DFT results

DFT (PBEsol) gives half-Heusler NiMnSb in F-43m an average DOS within approximately ±0.2 eV of the Fermi level of 0.250 states/eV per atom, a mean Fermi speed of 7.967 10⁵ m/s and a maximum atom-resolved spin moment of 3.653 Bohr magnetons. Experimentally, it has an ordered moment of 3.85 μB (for Mn, XMCD sum rules).

hybrid DFT (HSE06) predicts that a rutile TiO2(001) slab in P4_2/mnm (4.4 Å film) has an E_vac − E_VBM of 6.25 eV. Experimentally, it has an ionisation energy of 7.36 eV (single crystal, (001) face, photoelectron spectroscopy).